DFT results

Crystal; Space group; Case; Theory; Remark; Calculated band gap [eV]; experiment
HgGaSn2O6; R3; -; DFT (LDA); -; 0.00; -
Mg2Si; Fm-3m; -; hybrid DFT (HSE06); -; 0.57; band gap 0.77 eV (extrapolated to 0 K)
V2GaN; P63/mmc; +1% strain applied along the [0001] axis; DFT-PBEsol; -; 0.00; -
w-BN; P63mc; +2.4% biaxial strain in the (0001) plane; non-SCC DFTB (tight binding); -; 8.14; unstrained BN (hexagonal, P63/mmc): band gap 6.4 eV (approximate)
In8P3As5; Pm; +1% biaxial strain in the (001) plane; PBEsol+D3; doubtful: the gap is so narrow that the bands may be crossed or inverted; 0.02; -
cubic AlN; F-43m; biaxially strained by -1% in the (111) plane; GLLB-SC; -; 5.93; unstrained AlN (zinc blende, F-43m): band gap 5.34 eV (indirect)
Ba2SrWO6; R-3; -0.5% uniaxial strain along [0001]; hybrid DFT (HSE06); -; 4.46; -
AgCuAl3; Cm; -; DFT (r2SCAN); -; 0.00; -